DFT results

formula; symmetry; case; measured; theory; remark; result
trigonal HfSeTe; No. 156; at 2 GPa; -; DFT (LDA); -; "DOS at the Fermi level 0.282 states/eV per atom; average electron speed at the Fermi level 4.466 10⁵ m/s"
Pb2BiTaO6; P4/mmm; -; -; DFT-PBE; -; average volume per atom 15.7 Å³/atom
orthorhombic dimolybdenum carbide; -; [100] axis strained uniaxially by +3%; unstrained Mo2C (alpha-Mo2C, orthorhombic, Pbcn): band gap 0 eV (a metal, no gap); DFT-PBE; -; calculated VBM–CBM gap 0.00 eV
rhombohedral AlIn3SbN3; No. 160; -; -; DFT-PBEsol; -; calculated VBM–CBM gap 0.00 eV
Cr3Fe3Bi2; P-6m2; -; -; MACE-MPA-0 (machine-learned potential); without LO-TO splitting; maximum zone-center phonon frequency (no LO-TO splitting) 171 cm^-1
monoclinic Cu3BrI2; No. 9; -; -; GFN1-xTB (tight binding); -; bulk modulus K 52 GPa
wolframite-type MgWO4; P2/c; -3% biaxial strain in the (010) plane, other dimensions held; -; DFT-PBEsol; -; "energy relative to the unstrained structure 24.59 meV/atom; average in-plane stress (σ_xx + σ_yy)/2 (tensile > 0) -12.29 GPa"
tetragonal AgAuSn intermetallic; No. 139; [110] axis strained uniaxially by -1.5%; -; DFT-PBEsol; -; "lattice parameter a 4.060 angstrom; cell length c 14.31 angstrom; volumetric mass density 11.93 g/cm3; mean NN distance 2.785 angstrom; minimum first-shell distance around Ag 2.845 angstrom; longest Ag–X distance (X = first-shell neighbor) 3.149 angstrom"
hexagonal Zn2PH; No. 187; at 2 GPa; -; DFT-r2SCAN; -; average volume per atom 15.6 Å³/atom
Zn2STe; P3m1; +1.12% shear strain between [1-100] and [11-20]; -; DFT-HSE06; -; calculated min. direct gap 1.277 eV
hexagonal lanthanum nickel silicide LaNi2Si3; No. 191; -; -; PET-OMat-S (machine-learned potential); -; c44 60.56 GPa
trigonal Cd2SeTe; No. 156; (0001) plane strained biaxially by +3%; -; DFT-r2SCAN; without LO-TO splitting; maximum zone-center phonon frequency (no LO-TO splitting) 170 cm^-1
LiBi; P4/mmm; at 1 GPa; -; DFT-PBEsol; -; average electron speed at the Fermi level 14.09 10⁵ m/s
tetragonal TaCu2Al intermetallic; No. 99; -; -; DFT-PBE; -; calculated VBM–CBM gap 0.00 eV
ZrSnS4; P-3m1; on the lattice of TiSnS4; -; PBE+D3(BJ); -; "mean NN distance 2.538 angstrom; average nearest-neighbor distance at the 6-coordinate Zr site 2.533 angstrom"
KCu3S2; C2/m; -; band gap 1.46 eV (powder, UV-vis absorption); HSE03; -; calculated min. direct gap 1.452 eV
RbNbCl6; -; sheet; -; DFT-r2SCAN; -; CBM depth below vacuum 5.50 eV
platinum diselenide (PtSe2); -; free-standing 2D crystal, uniaxial strain of +4% in the sheet plane, transverse to the shortest primitive vector; -; PET-OMAD-S+D3(BJ) (machine-learned potential); -; "energy relative to the unstrained structure 9.822 meV/atom; uniaxial membrane stress (negative in compression) 2.102 N/m"
orthorhombic titanium zirconium tantalum silicide TiZr2Ta5Si4; No. 35; -3% strain along [010], no Poisson relaxation; -; DFT-r2SCAN; -; "density of states within about 0.4 eV of the Fermi energy 0.538 states/eV per atom; energy relative to the unstrained structure 17.59 meV/atom; longitudinal stress in uniaxial tension (+) or compression (−) -11.73 GPa"
orthorhombic TaW2 intermetallic; No. 69; +2% strain along [100], no Poisson relaxation; -; SevenNet-l3i5 (machine-learned potential); -; "energy relative to the unstrained structure 7.854 meV/atom; longitudinal stress in uniaxial tension (+) or compression (−) 7.337 GPa"
orthorhombic potassium lanthanum titanium oxide KLaTi2O6; No. 38; at 2 GPa; -; MACE-MPA-0 (machine-learned potential); -; average volume per atom 12.1 Å³/atom
tetragonal PZT 50/50 (Pb2ZrTiO6); No. 99; (110) plane strained biaxially by +1.2%; -; DFT-PBEsol; -; average volume per atom 13.6 Å³/atom
rhombohedral PbSi5N8; No. 166; -; -; SevenNet-l3i5+D3(BJ) (machine-learned potential); -; average volume per atom 9.4 Å³/atom
t-tellurium; -; -; C44 32.7 GPa (trigonal, single crystal, 298 K), Poisson's ratio 0.33 (hexagonal), longitudinal speed of sound 2610 m/s (hexagonal, 293 K), transverse speed of sound 1.41 km/s (polycrystal, 98% dense, ultrasonic pulse-echo), Debye temperature 153 K (low-temperature value); DFT (LDA); -; "c44 49.13 GPa; Poisson's ratio (Hill) 0.240; longitudinal sound velocity v_l (polycrystalline) 3.335 km/s; transverse wave speed c_T in a polycrystalline solid 1.950 km/s; Debye temperature derived from elastic moduli 202.6 K"
monoclinic MoAg intermetallic; No. 11; -; -; EAM (force field); doubtful; softest optical mode frequency at q = 0 (negative if unstable) 74.43 cm^-1
monoclinic tantalum vanadium oxide Ta3VO8; No. 10; -; -; HSEsol; -; maximum site-projected spin moment 2.229 μB
trigonal Sb2AlP3; No. 164; -; -; PET-OMat-S (machine-learned potential); -; "c44 55.67 GPa; Poisson's ratio (Hill) 0.278; longitudinal sound velocity v_l (polycrystalline) 5.299 km/s; transverse wave speed c_T in a polycrystalline solid 2.937 km/s; Debye temperature derived from elastic moduli 357.0 K"
orthorhombic tantalum niobium titanium silicide TaNbTi2Si4; No. 47; at 2.5 GPa; -; DFT-PBEsol; -; density of states within about 0.2 eV of the Fermi energy 0.541 states/eV per atom
orthorhombic dysprosium lanthanum nickel carbide DyLaNi2C4; No. 38; (001) biaxial strain, ε_∥ = +2.4%, ε_⊥ = 0; -; DFT-PBEsol; -; calculated VBM–CBM gap 0.00 eV
trigonal zirconium tantalum aluminum carbide ZrTaAlC; No. 156; -; -; DFT (LDA); -; average volume per atom 15.1 Å³/atom
rhombohedral cadmium tin antimonide CdSnSb2; No. 160; -; -; SevenNet-l3i5 (machine-learned potential); -; heat of formation -0.02 eV/atom
CoPdPt; P3m1; on the lattice of CoPdNi; -; DFT-r2SCAN; -; net magnetization 0.89 μ_B/atom